Calculated properties

- Ni2Pt(0 0 1) surface (Immm, No. 71), d_slab = 3.9 Å: r2SCAN calculated band gap 0.00 eV
- platinum, thin film exposing the (111) face, thickness ~9 Å, Ir replacing the outermost Pt atoms: WC calculated band gap 0.00 eV
- Pt2Ni3 (C2/m): LDA calculated band gap 0.00 eV
- yttrium orthoscandate (P3m1, No. 156): PBEsol calculated band gap 3.54 eV; vs expt.: YScO3 (phase not stated): band gap = 5.8 eV (film, co-sputtered on Ge)
- trigonal Te (P3121), (0001) surface, 6.0 Å film: LDA calculated band gap 0.54 eV; vs expt.: bulk Te (P3121): band gap = 0.33 eV
- BaC2N2S2 (C2/c): PBE0 calculated band gap 5.79 eV
- 2H-plumbous iodide (P-3m1, No. 164), isolated sheet, 3-layer: LDA calculated band gap 2.20 eV; vs expt.: bulk PbI2 (P-3m1): band gap = 2.3 eV
- SnGeSe2 (Pmc21, No. 26), isolated sheet, 1L: LDA calculated band gap 0.96 eV
- Ag3CuCl4 (P-43m, No. 215): PBEsol calculated band gap 0.44 eV
- CoMnB4 (Pmm2, No. 25): r2SCAN calculated band gap 0.00 eV
- YNbO4 (P21), (001) surface, 10.6 Å film: PBE calculated band gap 2.62 eV; vs expt.: bulk YNbO4 (monoclinic fergusonite, C2/c): band gap = 4.55 eV (powder, UV-vis diffuse reflectance)
- cubic perovskite strontium zirconium trioxide: HSE06 calculated band gap 4.84 eV
- SnGeBi4Te8 (Cm, No. 8), isolated sheet, 1L: LDA calculated band gap 0.18 eV
- dicadmium stannate (Fd-3m, No. 227): HSE06@PBE calculated band gap 1.68 eV
- half-Heusler BiPtDy: PBE+U calculated band gap 0.00 eV
- aluminium antimonide(1 1 0) surface, d_slab = 8.7 Å: SCAN calculated band gap 0.85 eV; vs expt.: bulk AlSb (F-43m): band gap = 1.65 eV (300 K)
- GaAlInP3 (P3m1), (11-20) surface, 4.0 Å film: HSE06 calculated band gap 2.71 eV
- CaMnO3 (Pnma): r2SCAN (remark: not the ground state) calculated band gap 0.87 eV; vs expt.: optical gap = 1.55 eV (at room temperature, from the onset of optical conductivity)
- Sn3Si2 (Cm): optB88-vdW calculated band gap 0.00 eV
- monoclinic AlNbO4 (C2/m), (100) surface, 17.4 Å film: PBE calculated band gap 3.21 eV
- elemental bismuth, thin film exposing the (0001) face, thickness ~8 Å, Sb replacing the outermost Bi atoms: HSE06 (remark: doubtful: the step to a band edge, which was taken from another method's bands, may not hold here) calculated band gap 0.00 eV
- wurtzite zinc monosulfide(10-10) surface (P63mc, No. 186), d_slab = 13.1 Å: HSE06@PBE calculated band gap 3.42 eV; vs expt.: bulk ZnS (2H, P63mc): band gap = 3.91 eV (2 K, gap at Gamma)
- MoWSSe3 (Cm, No. 8), isolated sheet, 1L: LDA calculated band gap 1.53 eV
- GaAl2In3P3As3 (Cm, No. 8): PBE0@PBE calculated band gap 2.45 eV